Calculated properties

Task: estimate the r2SCAN+rVV10 result for monoclinic C17H16O3 (P2_1).
Answer: V/N 9.0 Å³/atom

Experimentally, TbAg2Si2 (I4/mmm) has a volume of 18.29 Å³/atom (diffraction).
Task: estimate the r2SCAN result for TbAg2Si2 (I4/mmm).
Answer: V/N 18.4 Å³/atom

Q: What does r2SCAN give for orthorhombic La6Ga5Al (Immm)?
A: The V/N is 27.0 Å³/atom.

Task: estimate the r2SCAN result for orthorhombic SrZn2GaAl (Imm2).
Answer: V/N 20.2 Å³/atom